Simulation summary

With AM05, we obtain for A-type Y2O3 (P-3m1) a calculated band gap of 4.19 eV. In the lab, Y2O3 (cubic, Ia-3) shows a band gap of 5.6 eV.

Calculations on Sr2CaBr6 (C2/m) (-0.75% uniaxial strain along [001]) with PET-OMAD-S+D3(BJ) (machine-learned potential) yield a volume of 31.3 Å³ per atom.

With PET-OMat-S (machine-learned potential), we obtain for magnesium aluminium oxide (R3m) (-1.2% uniaxial strain along [11-20]) an energy relative to the unstrained cell of 1.186 meV/atom and a uniaxial stress, positive in tension of -3.286 GPa.

With SG4, we obtain for Ca1 P1 Te1 Y1 (R3m) a formation energy of -1.51 eV per atom.

With DFT-LDA, we obtain for 211 MAX phase vanadium aluminium carbide (remark: doubtful: the average over energy may be far from the value at the Fermi level itself, and can even change the other way) a density of states within about 0.2 eV of the Fermi level of 0.553 states/eV per atom.

Calculations on Nb5 W4 (P-3m1) with r2SCAN meta-GGA yield a volume of 17.0 Å³ per atom.

With PET-MAD-S 1.6 (machine-learned potential), we obtain for InGa5AsP5 (P3m1) a formation energy of -0.45 eV per atom.

With r2SCAN meta-GGA, we obtain for Bi1 Na2 Rb1 (Pmmn) a bulk modulus of 12 GPa.

With GGA-PBEsol, we obtain for Al1 B1 In1 Sb3 (Cc) an energy relative to the Cm order with 71% unlike pairs of 0.723 meV/atom.

With DFT-LDA, we obtain for Cs2LiMnH6 (P-3m1) a magnetic moment of 0.20 μB per atom.

Calculations on TaCr6Ge6 (P6/mmm) with PET-OMat-S (machine-learned potential) yield a volume of 13.8 Å³ per atom.

Calculations on C20H46N2O2Zn2 (P-1) with HSE06+D3 yield a volume of 8.2 Å³ per atom. When it is measured, the volume is 8.55 Å³/atom (100 K, diffraction).

Calculations on Ca2ScNbO6 (Fm-3m) (on the lattice of Sr2ScNbO6) with HSE06 hybrid DFT yield a calculated smallest direct gap of 4.276 eV.

With PET-OMat-S (machine-learned potential), we obtain for Ag7 Pd2 (I4/mmm) a shear modulus (Hill average) of 29.28 GPa, a Young's modulus (Hill average) of 80.09 GPa, an elastic constant C11 of 141.8 GPa, an elastic constant C12 of 65.69 GPa, an elastic constant C13 of 93.96 GPa and an elastic constant C33 of 118.5 GPa.

Calculations on Co4 Mo1 Rh1 Ru1 Ta1 (Amm2) (-3% uniaxial strain along [100]) with HISS yield a density of states within about 0.2 eV of the Fermi level of 0.339 states/eV per atom.

Calculations on La4 O12 Ti3 (R-3) (at 12 GPa) with HSE06 hybrid DFT yield a lattice constant a of 5.444 Å, a lattice constant c of 25.46 Å, a density of 6.793 g/cm³, a mean distance to the nearest neighbour of 1.989 Å, a shortest distance from O to its first shell of neighbours of 1.835 Å and a longest distance from O to its first shell of neighbours of 2.049 Å. In experiments on La4 O12 Ti3 (R-3) at ambient pressure, a = 5.561, c = 26.24 Å (neutron powder diffraction refinement).

Calculations on Cd3 Mg1 Te4 (Pc) with HSE06 hybrid DFT yield an energy relative to the I-42m order of -0.061 meV/atom.

Calculations on Ca1 Hf1 N2 (I4_1/amd) with PET-OMAD-S (machine-learned potential) yield a lowest optical phonon at the zone centre (negative if imaginary) of -169.5 cm⁻¹.

Calculations on Hf4 O1 (Pm-3m) with r²SCAN+rVV10 yield a density of states within about 0.2 eV of the Fermi level of 0.639 states/eV per atom.

With MACE-MPA-0 (machine-learned potential), we obtain for S1 Sn1 U1 (P4/nmm) a lowest optical phonon at the zone centre (negative if imaginary) of 57.10 cm⁻¹.

Calculations on Hf1 Si2 W2 Zr1 (Amm2) with MACE-MPA-0 (machine-learned potential) (remark: without LO-TO splitting) yield a highest zone-center phonon of 374 cm⁻¹.

Calculations on ilmenite lithium metaniobate (+1.5% uniaxial strain along [1-100]) with PBEsol+DMFT yield a calculated band gap of 5.03 eV. In the lab, unstrained LiNbO3 (R3c) shows a band gap of 3.88 eV (UV absorption edge).

Calculations on PbMg7S6Se2 (P3m1) (on the lattice of CdMg7S6Se2) with r²SCANh yield a calculated smallest direct gap of 2.723 eV.

With r2SCAN meta-GGA, we obtain for Al2 S3 Se3 Zr2 (Pm) (on the lattice of Sc2Zr2Se3S3) a bulk modulus of 34 GPa.